{"compound": "Ti4Si3Ge", "space_group": "Fmmm", "method": "LAK", "mean density of states in a window of roughly ±0.2 eV centred on E_F [states/eV per atom]": 0.547}
{"compound": "CoNiSi₂", "space_group": "#31", "system": "under biaxial strain of -1% in the (001) plane", "method": "PBE", "mean density of states in a window of roughly ±0.2 eV centred on E_F [states/eV per atom]": 0.337}
{"compound": "InGaAl₂N₄", "space_group": "#111", "method": "GLLB-SC", "calculated band gap [eV]": 3.10}
{"compound": "LiC", "space_group": "#71", "method": "LDA", "cell volume per atom [A^3/atom]": 11.0, "expt.": "volume 11.99 Å³/atom (diffraction)"}
{"compound": "CoNi3Si4", "space_group": "Pm", "method": "optB88-vdW", "remark": "doubtful: it includes the strain energy of another functional's geometry", "formation enthalpy [eV/atom]": -0.44}
{"compound": "KTlTeCl₆", "space_group": "#131", "system": "under 3 GPa pressure", "method": "optB88-vdW", "calculated band gap [eV]": 1.96}
{"compound": "H₂MnFeO₄", "space_group": "#26", "method": "WC", "mean density of states in a window of roughly ±0.4 eV centred on E_F [states/eV per atom]": 0.300, "electron spin polarization in an energy window around E_F [%]": -96.75, "largest local magnetic moment (spin contribution) [Bohr magnetons]": 3.709}
{"compound": "Ge₃Si₅", "space_group": "#25", "system": "under biaxial strain of +3% in the (001) plane", "method": "PBEsol", "longest Si bond length in the first coordination shell [Å]": 2.432, "out-of-plane strain ε_⊥ for the (001) orientation [%]": -2.683}
{"compound": "InGa₅P₆", "space_group": "#8", "method": "GFN1-xTB (tight binding)", "B_0 [GPa]": 71}
{"compound": "HfZrTi₂O₈", "space_group": "#6", "system": "uniaxial strain ∥ [001]: -1%", "method": "PBEsol", "longest Zr bond length in the first coordination shell [Å]": 2.105, "average lateral strain [%]": 0.423}
{"compound": "WMoSe₄", "space_group": "#187", "system": "under biaxial strain of -1.2% in the (0001) plane", "method": "GW (G0W0@PBE)", "calculated E_g (direct) [eV]": 1.891, "expt.": "unstrained WMoSe4 (alloy, P63/mmc): smallest direct gap 1.56 eV (optical absorption at room temperature)"}
{"compound": "WMoPt2", "space_group": "Pm", "method": "r2SCAN", "cell volume per atom [A^3/atom]": 15.3}